BP, slab cut parallel to the (110) plane, about 10 Å thick, with arsenic in place of the outermost phosphorus by DFT (PBEsol) -> theoretical band gap E_g 0.39 eV
PtNi2 in Immm by SevenNet-l3i5 (machine-learned potential) -> V/N 12.6 A^3/atom
CoNi3GeSi3 in Pm, neutral Va_Ge, 32-site supercell, all Δμ = 0 relative to the elemental phases by DFT (PBEsol) -> formation energy 2.41 eV
InAgTe2 in P-421m, (100) surface, 11.0 Å film by r2SCAN meta-GGA -> ionization potential 5.32 eV
Ti4CdAlC2 in P-6m2, neutral Cd vacancy, 32-atom cell, from the pure elements by DFT (PBE) (remark: doubtful: it includes the strain energy of another functional's geometry) -> formation energy 1.88 eV
CdHg4Se5 in I-4m2, (100) surface, 4.4 Å film by r2SCAN+D3(BJ) -> conduction band minimum below the vacuum level 4.24 eV
Li2Sr6SbAsO12 in R-3 by DFT (PBEsol) -> orientationally averaged electronic relative permittivity ε_r,∞ 3.758, isotropically averaged refractive index n(λ → ∞) 1.939, birefringence Δn (n_e − n_o) -0.032
Ge2SSe in P2_1/m, nanosheet, 1 ML by DFT-LDA -> theoretical E_g (direct) 1.321 eV [measured: bulk Ge2SSe (alloy, Pnma): smallest direct gap 1.38 eV (polarised absorption and photoreflectance)]